First-principles data

Within r2SCAN, the (100) surface of Nb4CrN5 (I4/m) (6.9 Å film) is found to have a theoretical band gap of 0.0 eV.
Within sX-LDA, the (100) surface plane of MgCd2O3 (Cmc21, orthorhombic) (10.5 Å film) is found to have a theoretical band gap of 2.3 eV.
KNaAg2I4 (I222) was studied in HSE06, where its theoretical band gap equals 2.8 eV.
Within HISS+SOC, a two-dimensional (2D) nanosheet of Ca2PbI6 (P-31m, trigonal) (2 layers) is found to have a theoretical band gap of 3.6 eV.
The (11-20) surface plane of CoCuSn4 (R-3m, rhombohedral) (4.4 Å film) was studied in PBEsol, where its theoretical band gap equals 0.0 eV.
ZrMoO4 (I41/amd, tetragonal) was studied in LDA, where its theoretical band gap equals 0.2 eV.
The (100) surface plane of W2IrRh (I4/mmm, tetragonal) (5.8 Å film) was studied in HSE06, where its theoretical band gap equals 0.0 eV.
Within r2SCAN, the (100) surface plane of Sn2SiGe3 (I-4m2, tetragonal) (6.3 Å film, hydrogen-capped) is found to have a theoretical band gap of 1.1 eV.
The (100) surface plane of HgZn2SSe2 (I-4m2, tetragonal) (6.0 Å film) was studied in r2SCAN, where its theoretical band gap equals 1.5 eV.
Within r2SCAN+D3(BJ)-ATM, the (100) surface plane of Ti2C (dititanium carbide) (Pnma, orthorhombic) (5.0 Å film) is found to have a theoretical band gap of 0.0 eV.
Nb2MoGa2 (P4/mbm, tetragonal) was studied in optB88-vdW, where its theoretical band gap equals 0.0 eV.
Within HSE06, La2Bi2O4TeSe (Pm, monoclinic) is found to have a theoretical band gap of 2.5 eV.
Within PBEsol, the (11-20) surface plane of Fe2Co (P-3m1, trigonal) (7.9 Å film) is found to have a theoretical band gap of 0.0 eV.
Within PBEsol, the (100) surface plane of LaAuO3 (P21/m, monoclinic) (7.6 Å film) is found to have a theoretical band gap of 1.6 eV.
Within HSEsol, Be2HgZnS4 (Cm) is found to have a theoretical band gap of 2.7 eV.
Within HSE12s, the (010) surface of GeSiCSn (Pmm2) (16.9 Å film) is found to have a theoretical band gap of 0.0 eV.
Within HSE03, a film with its surfaces parallel to the (101) planes of Mn3N2 (manganese(II) nitride) (about 11 Å thick, with Cd for the outermost Mn) is found to have a theoretical band gap of 0.0 eV.
The (100) surface plane of In2PSb (C2, monoclinic) (17.5 Å film) was studied in HSE06, where its theoretical band gap equals 1.2 eV.
Within r2SCAN, HoTiGe (P4/nmm, tetragonal) is found to have a theoretical band gap of 0.0 eV.
Within r2SCAN+D3(BJ)-ATM+SOC, Ag4Au4Al (Cm, monoclinic) is found to have a theoretical band gap of 0.0 eV.
LaYScAlO6 (R3, rhombohedral) was studied in LDA, where its theoretical band gap equals 4.3 eV.
The (010) surface of SrBiO2Cl (P21/m) (8.4 Å film) was studied in PBEsol, where its theoretical band gap equals 3.2 eV. As measured, bulk SrBiO2Cl (Cmcm) has a band gap of 3.5 eV (powder).
The (100) surface of NaCoF3 (Pnma) (8.4 Å film) was studied in PBEsol+DMFT (remark: not the ground state), where its theoretical band gap equals 5.7 eV.
Within mBEEF, V2Mo (I4/mmm, tetragonal) is found to have a theoretical band gap of 0.0 eV.